{"formula": "Mg4Hg2TeS5", "sg": "P1", "xc": "TASK", "calculated electronic band gap [eV]": 2.58}
{"formula": "Sr2LaNbO6", "sg": "R-3", "xc": "HSE06", "calculated electronic band gap [eV]": 4.82}
{"formula": "HgGa4Sb4S", "sg": "R3m", "xc": "HSE06", "calculated electronic band gap [eV]": 0.44}
{"formula": "InAl4As4Sb", "sg": "R3m", "case": "using the InAl4P4Sb cell parameters", "xc": "HSE06", "calculated electronic band gap [eV]": 1.18}
{"formula": "Ga7As6N", "sg": "I-4m2", "xc": "HSE06", "calculated electronic band gap [eV]": 0.92}
{"formula": "ScSbO4", "sg": "I41/a", "xc": "r2SCAN", "calculated electronic band gap [eV]": 3.27}
{"formula": "TaVTi4Ga2", "sg": "I4/mmm", "case": "(001) plane strained biaxially by -1%", "xc": "PBEsol+DMFT", "calculated electronic band gap [eV]": 0.00}
{"formula": "Ar", "sg": "Pm-3n", "case": "pressurized to 1.5 GPa", "xc": "vdW-DF2", "calculated electronic band gap [eV]": 8.19, "experiment": "Ar (solid) at ambient pressure: band gap 14.2 eV (direct)"}
{"formula": "C2CuN2S2", "sg": "P21/c", "xc": "PBEsol+D3(BJ)+U", "calculated electronic band gap [eV]": 0.47, "experiment": "C2CuN2S2 (P-1): optical gap 1.3 eV (give or take 0.1, at an unstated temperature, by diffuse reflectance, on a powder)"}
{"formula": "ZrV2S4Se2", "sg": "P-3m1", "case": "(0001) plane strained biaxially by -2.25%", "xc": "HISS", "calculated electronic band gap [eV]": 0.00}
{"formula": "WCrB2", "sg": "Amm2", "xc": "PBEsol+DMFT", "calculated electronic band gap [eV]": 0.00}
{"formula": "Be3Mg3S5Te", "sg": "P3m1", "xc": "HSE06", "calculated electronic band gap [eV]": 2.56}
{"formula": "AgHI2", "sg": "I4/mcm", "case": "using the KHI2 cell parameters", "xc": "HSE06", "calculated electronic band gap [eV]": 1.87}
{"formula": "Ti3W2Si2C7", "sg": "R3m", "xc": "mTASK", "calculated electronic band gap [eV]": 0.00}
{"formula": "Hg2Cd4SeTe5", "sg": "P3m1", "case": "using the Hg2Zn4SeTe5 cell parameters", "xc": "B3PW91", "calculated electronic band gap [eV]": 0.88}
{"formula": "GaO", "sg": "I4/mmm", "xc": "HSE06", "calculated electronic band gap [eV]": 2.82}
{"formula": "Rb2K2Ag2AsP", "sg": "Pm", "xc": "PBEsol+D3", "calculated electronic band gap [eV]": 1.11}
{"formula": "Ti2Ru3Bi2", "sg": "R3m", "xc": "DD-PBE0", "calculated electronic band gap [eV]": 0.47}
{"formula": "Tl2Se5", "sg": "I4/m", "xc": "DD-r2SCANH", "calculated electronic band gap [eV]": 1.39}
{"formula": "FeGa2Si", "sg": "P63/mmc", "xc": "PBEsol+DMFT", "calculated electronic band gap [eV]": 0.00}
{"formula": "Zr3NbCN3", "sg": "Amm2", "xc": "HSE12s+SOC", "calculated electronic band gap [eV]": 0.00}
{"formula": "In3Ga2P2Sb3", "sg": "C2", "case": "(010) plane strained biaxially by +1.6%", "xc": "evGW@r2SCAN", "calculated electronic band gap [eV]": 0.73}
{"formula": "Sr2ZnO3", "sg": "Immm", "xc": "DD-r2SCANH", "calculated electronic band gap [eV]": 4.59}
{"formula": "ZnSe", "sg": "R3m", "xc": "r2SCAN", "calculated electronic band gap [eV]": 1.88, "experiment": "ZnSe (F-43m): band gap 2.8 eV (0 K)"}